crystal & symmetry & system & method & remark & highest phonon wavenumber at q = 0 (without LO–TO splitting) [cm-1] & experiment \\
\hline
PbGeBr$_{6}$ & P312, no. 149 & keeping the PbSnBr$_{6}$ lattice & SevenNet-l3i5+D3(BJ) (machine-learned potential) & without LO-TO splitting & 216 & - \\
HgO & P3221 & +0.75% biaxial strain in the (0001) plane & DFT (LDA) & without LO-TO splitting & 562 & - \\
FeCoN$_{2}$ & P$\bar{4}$m2, no. 115 & (001) in-plane biaxial strain of +0.8% & DFT (PBEsol) & without LO-TO splitting & 674 & - \\
stishovite (silicon dioxide) & P4$_{2}$/mnm, no. 136 & - & DFT (PBEsol) & without LO-TO splitting & 926 & highest zone-centre phonon 967 cm⁻¹ (rutile (stishovite), Raman scattering) \\